DFT results

Calculations on CsNaSnN2 (P-4m2) with PET-OMat-S (machine-learned potential) (remark: without LO-TO splitting) yield a highest-frequency Γ mode without LO–TO splitting of 464 cm-1.
With DFT (PBE), we obtain for LiCl (P63mc) (remark: without LO-TO splitting) a highest-frequency Γ mode without LO–TO splitting of 354 cm-1. Experimentally, LiCl (Fm-3m) has a highest zone-centre phonon of 201 cm⁻¹ (film, far-infrared transmission).
With PBE+D3(BJ), we obtain for ordered Zr0.5Ti0.5S2 (P-3m1, #164) (-1.2% biaxial strain in the (0001) plane) (remark: without LO-TO splitting) a highest-frequency Γ mode without LO–TO splitting of 378 cm-1.
With PET-OMat-S (machine-learned potential), we obtain for Nb2Mo3Co3 (Amm2, #38) (remark: without LO-TO splitting) a highest-frequency Γ mode without LO–TO splitting of 268 cm-1.
Calculations on Ba2YAg3O6 (P4/mmm, #123) with SevenNet-l3i5 (machine-learned potential) (remark: without LO-TO splitting) yield a highest-frequency Γ mode without LO–TO splitting of 660 cm-1.
Calculations on ordered Sn0.375Si0.125Ge0.5 (P3m1, #156) (-1% biaxial strain in the (11-20) plane) with GFN1-xTB (tight binding) (remark: without LO-TO splitting) yield a highest-frequency Γ mode without LO–TO splitting of 295 cm-1.
Calculations on Ag2CoAl (P4/mmm) (at 6 GPa) with r2SCAN meta-GGA (remark: without LO-TO splitting) yield a highest-frequency Γ mode without LO–TO splitting of 290 cm-1.
Calculations on Sr2ZrRuO6 (I4/m, #87) with SevenNet-0 (machine-learned potential) (remark: without LO-TO splitting) yield a highest-frequency Γ mode without LO–TO splitting of 748 cm-1.
With DFT (PBE), we obtain for MnSe (P63/mmc) (remark: without LO-TO splitting) a highest-frequency Γ mode without LO–TO splitting of 191 cm-1.
Calculations on MgScGaSnN4 (Pm, #6) (+3.6% biaxial strain in the (100) plane) with DFT (PBEsol) (remark: without LO-TO splitting) yield a highest-frequency Γ mode without LO–TO splitting of 666 cm-1.
Calculations on LiScSTe (Pmm2, #25) (-1% biaxial strain in the (001) plane) with DFT (PBEsol) (remark: without LO-TO splitting) yield a highest-frequency Γ mode without LO–TO splitting of 426 cm-1.
With PET-OMat-S (machine-learned potential), we obtain for Hg2Zn3S2Se3 (R3m, #160) (remark: without LO-TO splitting) a highest-frequency Γ mode without LO–TO splitting of 295 cm-1.